| compound | symmetry | system | theory | remark | result | expt. |
|---|---|---|---|---|---|---|
| tetragonal Ir3Pt5 | P4/mmm | - | r²SCAN+rVV10 | doubtful | near-Fermi-level density of states (DOS, window half-width ≈ 0.2 eV) 1.553 states/eV per atom | - |
| tetragonal Fe4Pt5Ni | P4/mmm | - | PET-OMat-S (machine-learned potential) | without LO-TO splitting | ω_max(Γ) 249 cm^-1 | - |
| trigonal RaMnTeO6 | P312 | at 6 GPa | DFT-HSE06 | - | calculated E_gap 3.77 eV | - |
| cubic Hf3Sn | Pm-3m | - | SevenNet-0 (machine-learned potential) | - | mean atomic volume 21.9 Å^3/atom | - |
| rhombohedral MgGeO3 | R3 | R3 order with 62% unlike pairs | SevenNet-0 (machine-learned potential) | - | E_rel (reference: R-3 ordering, 25% unlike pairs) 109.9 meV/atom | - |
| tetragonal PtAl2 | I4/mmm | - | RPA@r²SCAN | - | heat of formation -0.73 eV atom⁻¹ | PtAl2 (Fm-3m): formation enthalpy -252 kJ/mol (quoted from the de Boer and Pretorius compilations) |
| cubic C12O12Ru4S4 | I-43m | at 4.5 GPa | DFT (LDA) | - | m_h* (harmonic average over directions) 3.571 m_e | - |
| Cu4Sb4Se3STe4 | Pm | -1% biaxial strain in the (001) plane | r²SCAN+D3(BJ) | - | mean atomic volume 24.8 Å^3/atom | - |
| tetragonal FeNi2Al3 | P4/mmm | - | DFT-r2SCAN | - | near-Fermi-level density of states (DOS, window half-width ≈ 0.4 eV) 0.480 states/eV per atom | - |
| LaRuIrAsP | Imm2 | - | DFT-r2SCAN | - | mean atomic volume 18.7 Å^3/atom | - |
| triclinic Ag2CuPO4 | P1 | +1.6% uniaxial strain along [001], other dimensions held | DFT-HSE06 | - | ⟨d_NN⟩ 1.779 Å; d_min(Ag–first shell) 2.319 Å; d_max from Ag to its first coordination shell 2.761 Å | - |
| tetragonal Nb2GeAs3 | P-4m2 | - | DFT-HSE06 | - | elastic stiffness coefficient c33 301.7 GPa; elastic stiffness coefficient c44 79.60 GPa; VRH Poisson's ratio 0.298; polycrystalline longitudinal sound velocity 5.608 km s⁻¹; S-wave velocity of the polycrystalline material 3.010 km s⁻¹; θ_D^el 388.7 K | - |
| rhombohedral BaSrTl2I6 | R3 | +4.5% uniaxial strain along [0001] | SCAN | - | optical absorption threshold at 10 per micron 4.030 eV; R at 589 nm 12.46 %; refractive index at a wavelength of 589 nm 2.091; extinction coefficient at 589 nm 0.000; refractive index at a wavelength of 193 nm 1.470; extinction coefficient at 193 nm 1.320 | - |
| tetragonal CrSn2O6 | P4_2/mnm | -2.4% uniaxial strain along [110], other dimensions held | DFT-HSE06 | - | maximum spin magnetic moment on a single atom 2.049 μ_B | - |
| hexagonal InSnCrH6 | P-6m2 | - | r²SCAN+rVV10 | - | mean atomic volume 11.3 Å^3/atom | - |
| Ti2Co3Ni2Al3 | P4mm | at 2 GPa | PET-OMat-S (machine-learned potential) | - | mean atomic volume 12.3 Å^3/atom | - |